## Al₄NiCo₂ (space group R-3m)
r2SCAN results
calculated E_gap: 0.00 eV

## Al₄InRhSc (space group P4/mmm)
PBEsol results
formation energy per atom: -0.59 eV atom⁻¹

## EuNiSn3 (space group I4mm), -0.8% biaxial strain in the (001) plane
PET-OMat-S (machine-learned potential) results
total energy per atom referenced to zero strain: 1.130 meV/atom
⟨σ_∥⟩ (tension positive): -0.892 GPa

## rhombohedral double perovskite TaBiBa₂O₆, +3.6% shear strain between [1-100] and [0001]
HSE12 results
calculated smallest direct gap: 3.961 eV
measured: TaBiBa2O6 (R-3): band gap 3.2 eV (film, 40 nm, optical absorption)

## CaPb2Te3 (space group Immm), +0.5% uniaxial strain along [010]
HSE06 results
calculated E_gap: 1.60 eV

## Ag₂YAl (space group Fm-3m)
PBEsol results
C44: 25.92 GPa
ν (Hill average): 0.398
polycrystalline P-wave velocity: 4.128 km/s
v_t (polycrystal): 1.700 km/s
Debye characteristic temperature from elastic data: 214.2 K

## Pb₃MgSe₂Te₂ (space group R3m)
GFN1-xTB (tight binding) results
bulk modulus B: 74 GPa

## AlCu₆La₂ (space group P-3m1)
MS-PBEl results
calculated E_gap: 0.00 eV

## AlCd₃Ni₄ (space group I4/mmm)
MACE-MPA-0 (machine-learned potential) results
bulk modulus B: 117 GPa

## Ge₅Si₄C (space group Imm2), at 5 GPa
PBEsol results
density of states N(E) averaged over approximately E_F ± 0.2 eV: 0.089 states/eV per atom

## PtSe₂ (space group R-3m)
LDA results
bulk modulus B: 55 GPa

## Al₅Ti₄Pt (space group P4/m)
r2SCAN results
formation energy per atom: -0.53 eV atom⁻¹

## C2H6O6 (space group P21/c)
HSE06+D3 results
calculated E_gap: 5.47 eV

## Ti₆C₃S₂ (space group C2/m), -2% biaxial strain in the (100) plane
MACE-MPA-0 (machine-learned potential) results
volume: 12.8 Å³ per atom

## Zr₂SiC (space group P6₃/mmc)
PET-OMat-S (machine-learned potential) results
volume: 16.3 Å³ per atom

## AgPd₄Ca₂Sb₃ (space group P-4m2)
PBEsol+DMFT results
calculated E_gap: 0.00 eV

## ZnCu₂GeS₂Te₂ (space group C2)
HSE06 results
calculated E_gap: 1.04 eV

## Al₂TeSe (space group P6₃mc)
rev-vdW-DF2 results
electron effective mass m*: 0.43 m_0

## Hg2Zn3SSe4 (space group R3m)
PET-MAD-S 1.6 (machine-learned potential) results
volume: 24.7 Å³ per atom

## Cu₃Sr (space group R-3m)
HSE12s results
density of states N(E) averaged over approximately E_F ± 0.2 eV: 0.317 states/eV per atom
average electron speed at the Fermi level: 7.890 10⁵ m/s

## Al₆W₂Nb (space group C222)
OFR2 results
density of states N(E) averaged over approximately E_F ± 0.2 eV: 0.761 states/eV per atom

## KCsGe₂Sb₂ (space group P3m1)
PBEsol results
remark: without LO-TO splitting
ω_max(Γ): 213 cm^-1

## TaZrSTe₃ (space group P3m1), +1.5% biaxial strain in the (0001) plane
r²SCAN+D3(BJ) results
density of states N(E) averaged over approximately E_F ± 0.2 eV: 0.617 states/eV per atom
total energy per atom referenced to zero strain: 3.871 meV/atom
⟨σ_∥⟩ (tension positive): 1.599 GPa

## In₂S₃ (space group R-3c), +3.6% shear strain between [11-20] and [1-100]
BEEF-vdW results
electron effective mass m*: 0.09 m_0

## In₂Zn₂As₂SeS (space group Pm)
PBE0 results
onset of the high-absorption region (α ≥ 10/μm): 3.186 eV
spectral reflectance at 589 nm: 24.33 %
RI at 589 nm: 2.941
imaginary refractive index (589 nm): 0.117
RI at 193 nm: 2.436
imaginary refractive index (193 nm): 2.541

## NbMg₂Sb₃ (space group Cmcm)
PBEsol results
formation energy per atom: -0.11 eV atom⁻¹

## TlKO (space group C2/m)
TASK results
electron effective mass m*: 0.51 m_0

## Ir₂MnGa (space group P4/mmm), spins up-up-down
LDA results
total magnetic moment per atom: 0.33 μB/atom

## AuPt₃Hf₄ (space group Pm)
LDA results
remark: doubtful: it includes the strain energy of another functional's geometry
formation energy per atom: -0.98 eV atom⁻¹

## η-Sn₄Au (space group Ccce), started as Aea2
PET-MAD-S 1.6 (machine-learned potential) results
volume: 25.6 Å³ per atom
measured: Sn4Au (Aea2): volume 24.84 Å³/atom (diffraction)

## BiSn₂Sr₂ (space group Cmmm)
BLYP results
formation energy per atom: -0.62 eV atom⁻¹

## NpLi₃S₄ (space group C2/c)
r2SCAN results
remark: doubtful
hole conductivity effective mass (directional harmonic mean): 1.596 m_0